Simulation summary

Within hybrid DFT (HSE06), HfRhPtSi [I-4m2, tetragonal] (keeping the HfRhPtAl lattice) is found to have a theoretical energy gap of 0.00 eV.
half-Heusler TiCoSb [F-43m] (+0.8% biaxial strain in the (001) plane) was studied in DFT (LDA), where its theoretical energy gap equals 1.07 eV.
In experiments on BeO (P63mc), the band gap is 10.6 eV. Within hybrid DFT (HSE06), BeO [I4/m] is found to have a theoretical energy gap of 8.29 eV.
Na2Be2SbAs [P-3m1, trigonal] (superlattice period 2 + 2) was studied in hybrid DFT (HSE06), where its theoretical energy gap equals 1.26 eV.
TaNi [P4/nmm, tetragonal] was studied in HISS, where its theoretical energy gap equals 0.00 eV.
Experiment gives Bi2OS2 (P4/nmm) an optical gap of 0.99 eV (from a Tauc plot that assumes a direct transition, at an unstated temperature, by diffuse reflectance, on a powder). Bi2OS2 [P4/nmm, tetragonal] (under biaxial strain of +3% in the (110) plane) was studied in HSE06+D3, where its theoretical energy gap equals 1.23 eV.
MgZn4Se2Te3 [I-4m2, tetragonal] (-2.4% axial strain in the [001] direction) was studied in hybrid DFT (HSE06), where its theoretical energy gap equals 2.15 eV.
Ba3Hf3Sb5P [Cm, monoclinic] was studied in hybrid DFT (HSE06), where its theoretical energy gap equals 0.00 eV.
ZrV2S4Se2 [P-3m1, trigonal] (biaxially strained by -2.25% in the (0001) plane, cell otherwise fixed) was studied in rVV10, where its theoretical energy gap equals 0.00 eV.
MgZrTiO5 [Cmc2_1, orthorhombic] was studied in hybrid DFT (HSE06), where its theoretical energy gap equals 5.00 eV.
D022 VAl3 (-1.6% axial strain in the [100] direction) was studied in PBEsol+DMFT, where its theoretical energy gap equals 0.00 eV.
Within hybrid DFT (HSE06), Ge4O2SBr2 [C2/m, monoclinic] is found to have a theoretical energy gap of 1.76 eV.
Within hybrid DFT (HSE06), Mg2Ga3AlO8 [R3m, rhombohedral] (under biaxial strain of -1.5% in the (0001) plane) is found to have a theoretical energy gap of 5.12 eV.
Cd3ZnTe4 [Amm2, orthorhombic] was studied in HLE16, where its theoretical energy gap equals 1.56 eV.
Li2GeSe3 [Imm2] was studied in LAK, where its theoretical energy gap equals 1.13 eV.
InGa2AsSb2 [P3m1, trigonal] (under biaxial strain of -1.5% in the (10-10) plane) was studied in DFT (r2SCAN), where its theoretical energy gap equals 0.00 eV.